Task: estimate the MGGAC result for Pd3Se2 (space group R32, no. 155) (at a pressure of 2.5 GPa).
Answer: density of states within about 0.2 eV of the Fermi level 0.368 states/eV per atom

Q: What does PBEsol+SOC give for FeCo2Pb (space group Fm-3m) (on the lattice of FeCo2Ge)?
A: The density of states within about 0.2 eV of the Fermi level is 1.498 states/eV per atom, the largest spin moment on one atom is 2.627 μB and the largest orbital moment on one atom, in size is 0.077 μB.

Task: estimate the GGA-PBEsol result for Tl2AsBi (space group I-42d, no. 122).
Answer: density of states within about 0.2 eV of the Fermi level 0.173 states/eV per atom

Q: What does GGA-PBEsol give for A15 Cr3Pt (space group Pm-3n, no. 223) (at a pressure of 1.5 GPa)?
A: The density of states within about 0.2 eV of the Fermi level is 1.463 states/eV per atom.

Task: estimate the rVV10 result for Ti2TaNi (space group P4/mmm, no. 123) (same cell size and shape as Ti2MoNi).
Answer: density of states within about 0.2 eV of the Fermi level 1.197 states/eV per atom and mean Fermi velocity 3.245 10⁵ m/s

Q: What does DFT-LDA give for VS2 (space group R-3m, no. 166) (+1.6% isotropic strain within the (0001) plane)?
A: The density of states within about 0.2 eV of the Fermi level is 0.804 states/eV per atom, the mean Fermi velocity is 2.727 10⁵ m/s and the largest spin moment on one atom is 0.000 μB.

Q: What does GGA-PBEsol give for LaAgNiZn (space group R3m, no. 160) (same cell size and shape as LaRhNiZn)?
A: The density of states within about 0.2 eV of the Fermi level is 0.600 states/eV per atom, the mean Fermi velocity is 4.314 10⁵ m/s, the Drude plasma energy (mean over directions) is 4.597 eV, the Drude plasma energy (in the basal plane) is 5.173 eV, the Drude plasma energy (along c) is 3.144 eV and the resistivity times mean free path, ρλ (mean over directions) is 12.53 10⁻¹⁶ Ω m².

Q: What does DFT-LDA give for Ti2MoNi (space group P4/mmm, no. 123)?
A: The density of states within about 0.2 eV of the Fermi level is 0.901 states/eV per atom.

Task: estimate the DFT-LDA result for TiNbMo4 (space group P-3m1, no. 164).
Answer: density of states within about 0.2 eV of the Fermi level 0.666 states/eV per atom

Q: What does r²SCAN give for VIrPd (space group P63/mmc, no. 194)?
A: The density of states within about 0.2 eV of the Fermi level is 1.130 states/eV per atom.

Q: What does r2SCAN+SOC give for Hf3ZrBi2P2 (space group P3m1, no. 156)?
A: The density of states within about 0.2 eV of the Fermi level is 0.221 states/eV per atom.

Q: What does r²SCAN give for MgScCu2 (space group P63/mmc, no. 194)?
A: The density of states within about 0.2 eV of the Fermi level is 0.693 states/eV per atom.

Q: What does WC give for Ag2In2Sb (space group P-3m1, no. 164)?
A: The density of states within about 0.2 eV of the Fermi level is 0.462 states/eV per atom.

Measurements on MgYCo4 (F-43m) find an ordered moment of 1 μB (for Co, spontaneous magnetization per Co atom).
Task: estimate the PBEsol+SOC result for MgYCo4 (space group F-43m, no. 216).
Answer: density of states within about 0.2 eV of the Fermi level 1.300 states/eV per atom, largest spin moment on one atom 1.307 μB and largest orbital moment on one atom, in size 0.098 μB

Task: estimate the GGA-PBEsol result for BaLiIn3 (space group I-4m2).
Answer: density of states within about 0.2 eV of the Fermi level 0.430 states/eV per atom, shear modulus (Hill average) 23.77 GPa, Young's modulus (Hill average) 58.52 GPa, elastic constant C11 68.93 GPa, elastic constant C12 12.72 GPa and elastic constant C13 24.66 GPa

Task: estimate the HSE03 result for Ta5Pd (space group Cmmm, no. 65).
Answer: density of states within about 0.2 eV of the Fermi level 0.679 states/eV per atom

Q: What does HSE give for Ag2MnPbTe4 (space group I-42m, no. 121)?
A: The density of states within about 0.2 eV of the Fermi level is 0.060 states/eV per atom, the spin polarisation near the Fermi level is 21.89 % and the largest spin moment on one atom is 4.633 μB.

Task: estimate the GGA-PBEsol result for Hf4InAl (space group P-6m2, no. 187).
Answer: density of states within about 0.2 eV of the Fermi level 0.982 states/eV per atom, shear modulus (Hill average) 55.81 GPa, Young's modulus (Hill average) 144.6 GPa, elastic constant C11 198.7 GPa, elastic constant C12 112.2 GPa and elastic constant C13 54.16 GPa

Task: estimate the PBEsol+SOC result for rutile VO2 (space group P42/mnm) (+2% uniaxial strain along [110]).
Answer: density of states within about 0.2 eV of the Fermi level 0.529 states/eV per atom, largest spin moment on one atom 1.061 μB and largest orbital moment on one atom, in size 0.024 μB

Q: What does r²SCAN give for RuAl7 (space group P2/m)?
A: The density of states within about 0.2 eV of the Fermi level is 0.365 states/eV per atom.

Task: estimate the HSE result for TiIr3 (space group P63/mmc, no. 194).
Answer: density of states within about 0.2 eV of the Fermi level 0.571 states/eV per atom

Task: estimate the GGA-PBEsol result for CuYSn (space group P63mc, no. 186).
Answer: density of states within about 0.2 eV of the Fermi level 0.162 states/eV per atom

Q: What does HSEsol give for Hf2Zr2O (space group P-3m1, no. 164)?
A: The density of states within about 0.2 eV of the Fermi level is 0.497 states/eV per atom.

Q: What does HSE give for Co3Si (space group Pm-3m, no. 221) (-0.75% isotropic strain within the (111) plane)?
A: The density of states within about 0.2 eV of the Fermi level is 0.273 states/eV per atom, the spin polarisation near the Fermi level is -6.02 %, the largest spin moment on one atom is 1.772 μB, the energy relative to the unstrained cell is 1.681 meV/atom and the mean in-plane stress, positive in tension is -3.163 GPa.